DFT results

Co3O4 (No. 227) / DFT-PBEsol / largest atomic spin magnetic moment: 2.006 Bohr magnetons [experimental value: ordered moment 3.02 μB (normal spinel, for Co)]
Fe2CoNi (No. 47), (110) surface, d_slab = 6.1 Å / DFT-PBEsol / largest atomic spin magnetic moment: 2.687 Bohr magnetons
Cs2NiO2 (No. 139) / PBE+U / largest atomic spin magnetic moment: 1.430 Bohr magnetons
rhombohedral PrAlO3 / DFT-PBE / largest atomic spin magnetic moment: 1.891 Bohr magnetons